Simulation summary

## Ga4Au3PdY2 [P-4m2]
r²SCAN+rVV10 results
density of states within about 0.2 eV of the Fermi level: 0.440 states/eV per atom

## MgSnPb2Te4 [C2/m]
HSE06 results
calculated band gap: 0.67 eV

## chromium(II) selenide [I-4m2]
LDA results
density of states within about 0.4 eV of the Fermi level: 0.597 states/eV per atom
largest spin moment on one atom: 3.007 μB
magnetocrystalline anisotropy (positive for an easy axis): 0.242 meV/atom
magnetocrystalline anisotropy per volume (positive for an easy axis): 2.001 MJ/m³
orbital moment of the most magnetic element: -0.011 μB
measured: CrSe (P63/mmc): ordered moment = 2.9 μB (powder, for Cr, in the basal plane, neutron diffraction)

## ordered InSe0.5S0.5 [P-6m2], under biaxial strain of +2% in the (0001) plane, other dimensions fixed
rev-vdW-DF2 results
remark: doubtful: the gap is so narrow that the bands may be crossed or inverted
calculated band gap: 0.14 eV